At the DFT-r2SCAN level, Cs2PdMgBr6 in No. 139 shows a computed smallest direct gap of 0.945 eV.
According to DD-PBE0, pyrite-type silica in No. 205 has a computed smallest direct gap of 7.622 eV. As measured, SiO2 (P42/mnm) has an optical gap of 8.75 eV (single crystal, 290 K, optical absorption threshold).
At the GW (G₀W₀@HSE06) level, HgSnF6 in No. 148 (cell parameters taken from HgVF6) shows a computed smallest direct gap of 6.375 eV.
At the DFT (LDA) level, CaIn2SrCl6 in R3 shows a computed smallest direct gap of 3.691 eV.